At the MS0 level, Cd2Cl2P [C2/m, no. 12] shows an average volume per atom of 24.9 Å³/atom. Experimentally, Cd2Cl2P (P21/c) has a volume of 23.90 Å³/atom (diffraction).
At the LDA level, Mg5InGa [P4/mmm] (remark: doubtful: the k-mesh, or the interpolation on it, may be too coarse) shows a density of electronic states g(E) within roughly 0.2 eV on either side of the Fermi level of 0.338 states/eV per atom.
According to PBEsol, Ir5Ni [P4/mmm] (+1% biaxial strain in the (110) plane) has a calculated VBM–CBM gap of 0.00 eV.
According to PBEsol+SOC, Mo2SiGe [Amm2] (remark: doubtful) has an average Fermi velocity of 3.282 10⁵ m/s.
According to MACE-MPA-0+D3(BJ) (machine-learned potential), O2PSY [P3m1, no. 156] (remark: doubtful: it relaxed to a cell whose proportions differ from the given one's by over 8%) has an average volume per atom of 14.8 Å³/atom.
According to HSE06, B6Sb5P [P31m] (+1.5% shear strain between [11-20] and [0001]) has a calculated VBM–CBM gap of 1.34 eV.
At the HSEsol level, Cu4HfZr [F-43m, no. 216] shows a density of electronic states g(E) within roughly 0.2 eV on either side of the Fermi level of 0.609 states/eV per atom.
At the HSE06 level, TiSnO4 [I-4m2] shows a calculated VBM–CBM gap of 4.00 eV.
According to HSE06, alpha-PbO [P4/nmm] (+1.6% uniaxial strain along [100], other dimensions held) has a calculated VBM–CBM gap of 2.03 eV. As measured, unstrained PbO (α-PbO litharge, tetragonal, P4/nmm) has a band gap of 1.92 eV.
At the WC level, Cl2Pb2Te [P-3m1, no. 164] shows an incompressibility of 37 GPa.
At the PBEsol level, InAlS2 [C2] shows a static εr of 20.9.
According to PBEsol, CuIn3P2Se2 [P-4m2] has a ΔEf of -0.30 eV/atom.
At the LDA level, InPd3 [Pm-3m, no. 221] (+2% uniaxial strain along [001], other dimensions held) (remark: without LO-TO splitting) shows a highest optical phonon frequency at Γ of 204 cm⁻¹.
According to BEEF-vdW, Bi2Ge2S5 [P-3m1, no. 164] has a lowest zone-centre optic mode frequency (negative when imaginary) of -106.6 cm⁻¹.
At the r²SCAN level, Cd4MgZnSe5Te [Cm] (-3% biaxial strain in the (001) plane) (remark: without LO-TO splitting) shows a highest optical phonon frequency at Γ of 314 cm⁻¹.
According to r2SCAN+rVV10, HfFe5 [F-43m] (at 5 GPa) has a net spin moment of 1.94 μB/atom.
According to PET-MAD-S 1.6 (machine-learned potential), Ge2MoTi2 [C2/m, no. 12] (remark: without LO-TO splitting) has a highest optical phonon frequency at Γ of 306 cm⁻¹.
According to MACE-MPA-0 (machine-learned potential), SrInO3 [Pm-3m] has a Γ-point frequency of the computational cell's topmost phonon branch of 675.8 cm⁻¹.
At the PBEsol level, InAl5N4As2 [R3] shows a lowest zone-centre optic mode frequency (negative when imaginary) of 98.62 cm⁻¹, a direction-averaged optical dielectric constant of 7.200 and a static refractive index n(0) averaged over directions of 2.683.
At the HSE06 level, FeRh2In [P4/mmm] (at 9 GPa) shows a net spin moment of 1.28 μB/atom.
According to SCAN, Mg3O4Zn [Imm2, no. 44] has a calculated VBM–CBM gap of 3.04 eV.
According to HSE06+D3, Mo2SSe2Te [Pm, no. 6] (-1% biaxial strain in the (001) plane) has a lowest zone-centre optic mode frequency (negative when imaginary) of 111.1 cm⁻¹.
At the PBEsol level, Ga3Al2N4P [Cm] (-2% biaxial strain in the (010) plane) shows a lowest zone-centre optic mode frequency (negative when imaginary) of 98.32 cm⁻¹.
According to r²SCAN, CaHfIrAl [F-43m] has a threshold energy for strong absorption (10 per micrometer) of 1.920 eV, a 589 nm reflectivity of 61.21 %, a refractive index at 589 nm of 7.287, a 589 nm extinction coefficient of 2.542, a refractive index at 193 nm of 1.297 and a 193 nm extinction coefficient of 2.121.